DFT results

When Ni4 Rh1 Ta1 in F-43m (-2% biaxial strain in the (111) plane) is calculated with optB88-vdW, the electronic DOS in a window of about ±0.2 eV centered on the Fermi energy is 1.064 states/eV per atom.
We ran PBEsol on Ge5 Si3 in P-43m and found that its lowest Γ-point phonon frequency excluding acoustic modes (imaginary reported as negative) is 81.59 1/cm.
We ran PET-MAD-S 1.6+D3(BJ) (machine-learned potential) on CO2 in P42/mnm and found that its volume is 14.2 Å3/atom. Experimentally, CO2 (Pa-3) has a volume of 14.82 Å³/atom (150 K, diffraction).
We ran HSE06 on Lu2Si2O7 in C2/m and found that its volume is 12.7 Å3/atom. As measured, it has a volume of 12.51 Å³/atom (293 K, diffraction).